{"formula": "Hf3NbCu4", "sg": "P4/mmm", "xc": "LDA", "remark": "doubtful", "largest spin moment on one atom [μB]": 0.000}
{"formula": "NiTa2O6", "sg": "Cmmm", "xc": "PBEsol", "remark": "not the ground state", "largest spin moment on one atom [μB]": 1.523, "median energy of the optical transitions [eV]": 4.724, "energy relative to the P42/mnm order [meV/atom]": 48.04, "experiment": "NiTa2O6 (tri-rutile, P42/mnm): ordered moment 1.93 μB (for Ni, 2 K, neutron powder diffraction)"}
{"formula": "hexagonal gadolinium oxysulfide", "sg": "P-3m1", "xc": "HSE03", "largest spin moment on one atom [μB]": 6.847, "experiment": "ordered moment 6.78 μB (powder, for Gd, 1.8 K, magnetisation plateau above 12 T)"}
{"formula": "Fe4Co4SiGe3", "sg": "Cm", "xc": "r2SCAN", "remark": "doubtful: this method may have relaxed the cell to another structure than the given one", "largest spin moment on one atom [μB]": 2.896}
{"formula": "LiVBr4", "sg": "P2/m", "case": "all spins aligned parallel", "xc": "rVV10", "largest spin moment on one atom [μB]": 1.923, "density of states within about 0.4 eV of the Fermi level [states/eV per atom]": 0.527, "spin polarisation near the Fermi level [%]": 99.99}
{"formula": "Cr2Ga2SeS5", "sg": "Cm", "case": "ferromagnetic", "xc": "HSE06", "largest spin moment on one atom [μB]": 3.097}
{"formula": "CdLa2MnO6", "sg": "R3", "case": "R3 order with 71% unlike pairs", "xc": "r2SCAN", "largest spin moment on one atom [μB]": 2.668, "energy relative to the R-3 order [meV/atom]": 149.4}
{"formula": "MgMn4S3Se2", "sg": "R3m", "case": "on the lattice of MgCd4S3Se2", "xc": "HSE12", "largest spin moment on one atom [μB]": 4.679}
{"formula": "La2NiPtO6", "sg": "P21/c", "case": "ferromagnetic", "xc": "PBEsol", "largest spin moment on one atom [μB]": 1.406}
{"formula": "Ba2ScFeO6", "sg": "P4/mmm", "case": "120° spin spiral", "xc": "PBEsol", "largest spin moment on one atom [μB]": 2.354}
{"formula": "Rb2RuF6", "sg": "P-3m1", "case": "using the Cs2RuF6 cell parameters", "xc": "HSEsol", "largest spin moment on one atom [μB]": 1.654}
{"formula": "C12H11Cl3CoN6", "sg": "P-1", "case": "under 1 GPa pressure", "xc": "rVV10", "largest spin moment on one atom [μB]": 2.337}
{"formula": "Mg6MnO8", "sg": "Fm-3m", "case": "under uniaxial strain of +0.5% in the [001] direction", "xc": "vdW-DF-C09", "largest spin moment on one atom [μB]": 2.733}
{"formula": "Ag2Cr2SnS6", "sg": "C2/m", "case": "C2/m chemical order, 33% hetero-pairs", "xc": "HSE06", "largest spin moment on one atom [μB]": 3.092}
{"formula": "CoTiRhSe4", "sg": "Cm", "xc": "r2SCAN", "largest spin moment on one atom [μB]": 1.747}
{"formula": "FeWO4Cl", "sg": "Pmmn", "case": "90° spin spiral", "xc": "LDA", "largest spin moment on one atom [μB]": 3.857, "energy relative to the parallel start [meV per Fe atom]": -30.10}